First-principles data

When tetragonal Rb2PdBr4 (space group P4/mmm) is calculated with GGA-PBEsol (remark: without LO-TO splitting), the highest phonon wavenumber at q = 0 (without LO–TO splitting) is 255 cm⁻¹. When trigonal TiNbFe4 (space group P3m1) is calculated with GGA-PBE, the total magnetic moment per atom is 0.00 μ_B/atom. We ran SevenNet-l3i5 (machine-learned potential) on rhombohedral LaGaO3 (space group R-3c) and found that its E − E(Pm-3m) is -55.34 meV atom⁻¹. When orthorhombic ordered In0.5Al0.5P (space group Ima2) is calculated with r²SCAN+D3(BJ), the volume per atom is 22.7 Å^3/atom. We ran HSE06@PBE on Ta2O5 (space group Pmm2) (+0.75% shear strain between [001] and [100]) and found that its computed smallest direct gap is 4.467 eV. As measured, unstrained Ta2O5 (Amm2) has a band gap of 4.0 eV (powder, diffuse reflectance). We ran GGA-PBE on monoclinic NbWSi4 (space group P21/m) (biaxially strained by +2.4% in the (001) plane) and found that its density of states N(E) averaged over approximately E_F ± 0.4 eV is 0.268 states/eV per atom. We ran r²SCAN on α-RhBi2 (biaxially strained by +3% in the (001) plane) and found that its volume per atom is 25.8 Å^3/atom. Measurements on unstrained RhBi2 (P21/c) find a volume of 24.14 Å³/atom (diffraction). We ran GGA-PBE on Cs2HgGeBr6 (space group P4/mmm) (remark: doubtful) and found that its density of states N(E) averaged over approximately E_F ± 0.4 eV is 0.071 states/eV per atom. We ran vdW-DF-cx on rhombohedral ordered Nb0.5Ta0.5C (space group R-3m) and found that its volume per atom is 11.1 Å^3/atom. We ran SevenNet-0 (machine-learned potential) on Zn4SnSiO8 (space group I-4) (on the lattice of Zn4GeSiO8) and found that its bulk modulus K is 101 GPa. When tetragonal TiO2 (space group P42/nmc) (in the HfO2 lattice) is calculated with DFT-LDA, the lowest optical-branch frequency at the BZ center (negative for an imaginary mode) is -125.4 cm⁻¹, the one-third of the trace of the high-frequency dielectric tensor is 8.750 and the zero-frequency electronic refractive index (directional average) is 2.958. In the lab, unstrained TiO2 (anatase, I41/amd) shows a refractive index of 2.554 (at 589 nm). In the lab, unstrained TiO2 (rutile, P42/mnm) shows an electronic permittivity of 7.37 (weighted mean over directions). We ran revPBE on TiNbSi4 (space group F222) (+0.5% biaxial strain in the (100) plane) and found that its density of states N(E) averaged over approximately E_F ± 0.2 eV is 0.263 states/eV per atom. When cubic Zr3Sc (space group Pm-3m) is calculated with MACE-MPA-0 (machine-learned potential), the bulk modulus K is 72 GPa. When orthorhombic InAlO3 (space group Imma) (biaxially strained by +2% in the (010) plane) is calculated with GGA-PBE, the energy relative to the unstrained structure is 9.683 meV atom⁻¹ and the average in-plane normal stress (+ tensile, − compressive) is 7.640 GPa. We ran GGA-PBEsol on rhombohedral Y2In2AlN5 (space group R-3m) and found that its E_f is -0.87 eV/atom. When monoclinic ordered Sn0.5Ge0.5 (space group Cm) (biaxially strained by +1% in the (001) plane) is calculated with DFT-LDA, the density of states N(E) averaged over approximately E_F ± 0.2 eV is 0.450 states/eV per atom.